{"formula": "Hg7S5Se2", "sg": "R3m", "xc": "PBE", "calculated energy band gap [eV]": 0.00}
{"formula": "ordered In0.5Sc0.5N", "sg": "P3m1", "case": "-1% uniaxial strain along [1-100]", "xc": "MACE-MPA-0+D3(BJ) (machine-learned potential)", "volume [Å³/atom]": 14.8}
{"formula": "SnO", "sg": "Cmc21", "case": "at 1 GPa", "xc": "PBE+D3(BJ)", "electron band mass [mₑ]": 0.26}
{"formula": "CuBiN2", "sg": "I-42d", "xc": "r²SCAN+rVV10", "density of electronic states g(E) within roughly 0.2 eV on either side of the Fermi level [states/eV per atom]": 0.400}
{"formula": "Ge2 Pb1", "sg": "P-3m1", "case": "on the lattice of SnGe2", "xc": "LAK", "calculated energy band gap [eV]": 0.00}
{"formula": "Se2 W1", "case": "nanosheet, +1% biaxial strain in its plane", "xc": "PBE", "lowest q = 0 optical phonon frequency ν_opt (minus sign if imaginary) [cm^-1]": 167.4}
{"formula": "ordered Hf0.5Ti0.5MoO4", "sg": "P2/m", "case": "+1% uniaxial strain along [001]", "xc": "SevenNet-l3i5 (machine-learned potential)", "volume [Å³/atom]": 11.9}
{"formula": "ordered In0.5Ga0.25Al0.25P0.5As0.5", "sg": "Pm", "case": "+3.6% biaxial strain in the (010) plane, other dimensions held", "xc": "PBE", "strain-induced change in total energy [meV atom⁻¹]": 27.53, "average of the two in-plane principal stresses (tension taken as positive) [GPa]": 4.522}
{"formula": "Zr2NbN3", "sg": "I4/mmm", "xc": "PBE", "calculated energy band gap [eV]": 0.00}
{"formula": "Nb1 S6 Sb1 Sr1", "sg": "P312", "case": "-3% uniaxial strain along [0001]", "xc": "PBEsol", "remark": "doubtful", "density of electronic states g(E) within roughly 0.2 eV on either side of the Fermi level [states/eV per atom]": 0.170}
{"formula": "C1 Hf1 N2 Ti2", "sg": "P-3m1", "xc": "PET-OMat-S (machine-learned potential)", "bulk elastic modulus [GPa]": 247}
{"formula": "Au4NF", "sg": "P-43m", "case": "at 5 GPa", "xc": "PET-MAD-S 1.6 (machine-learned potential)", "lowest q = 0 optical phonon frequency ν_opt (minus sign if imaginary) [cm^-1]": 15.88}
{"formula": "RbLiH2", "sg": "P4/mmm", "xc": "r²SCAN", "remark": "doubtful", "directionally averaged hole effective mass (harmonic mean) [mₑ]": 0.736}
{"formula": "Mo1 N2 Nb1", "sg": "P63/mmc", "case": "+2.4% uniaxial strain along [0001]", "xc": "PW91", "density of electronic states g(E) within roughly 0.2 eV on either side of the Fermi level [states/eV per atom]": 0.345}
{"formula": "rock-salt KBr", "sg": "Fm-3m", "xc": "PET-OMAD-S (machine-learned potential)", "volume [Å³/atom]": 35.1, "observed": "volume 35.94 Å³/atom (diffraction)"}
{"formula": "HfNb3N4", "sg": "Imm2", "case": "+1% biaxial strain in the (100) plane", "xc": "PBE", "calculated energy band gap [eV]": 0.00}
{"formula": "ordered AlSb0.75P0.25", "sg": "P-43m", "case": "+1% uniaxial strain along [111]", "xc": "PBE+D3", "volume [Å³/atom]": 27.1}
{"formula": "CdBi2Sb2Te7", "sg": "P3m1", "case": "on the lattice of PbBi2Sb2Te7", "xc": "LDA", "calculated energy band gap [eV]": 0.17}
{"formula": "Pb2WTeO8", "sg": "I-4", "xc": "LAK", "volume [Å³/atom]": 15.7}
{"formula": "Bi2 Fe1 Ni1 O6", "sg": "R3", "xc": "SevenNet-l3i5 (machine-learned potential)", "remark": "without LO-TO splitting", "highest phonon wavenumber at q = 0 (without LO–TO splitting) [cm^-1]": 466}
{"formula": "ordered MgS0.5Se0.25Te0.25", "sg": "Imma", "case": "Imma order with 46% unlike pairs", "xc": "PBEsol", "volume [Å³/atom]": 20.1}
{"formula": "C1 Mn1 P2 V3", "sg": "P-62m", "xc": "PBE", "maximum local spin moment [μ_B]": 1.750}
{"formula": "quartz (SiO2)", "sg": "P3221", "case": "-0.5% biaxial strain in the (0001) plane", "xc": "PBEsol", "strain-induced change in total energy [meV atom⁻¹]": 0.226, "average of the two in-plane principal stresses (tension taken as positive) [GPa]": -0.425}
{"formula": "Mo1 Se1 Te1", "case": "nanosheet, +3.6% biaxial strain in its plane", "xc": "PBE", "ionisation energy [eV]": 5.12}